First-principles data

demicheleite-(Br) (bismuth sulfobromide) (Pnma, #62) | r2SCAN | E_f -0.64 eV atom⁻¹; vs experimental value: formation enthalpy -168.2 kJ/mol (powder, 298 K, decomposition pressure measurements)
alpha-beryllium chloride | PET-MAD (a learned potential that was trained on r²SCAN), at its own relaxed structure and not DFT's | E_f -1.65 eV atom⁻¹; vs experimental value: formation enthalpy -490.8 kJ/mol, or -1.696 eV/atom (orthorhombic, 298 K)
hexagonal Mn5Si3 (P63/mcm) | AM05 | E_f -0.46 eV atom⁻¹; vs experimental value: formation enthalpy -200.9 kJ/mol (298 K)
AuBe5-type Ni5Zr | optB88-vdW | E_f -0.35 eV atom⁻¹; vs experimental value: formation enthalpy -210 kJ/mol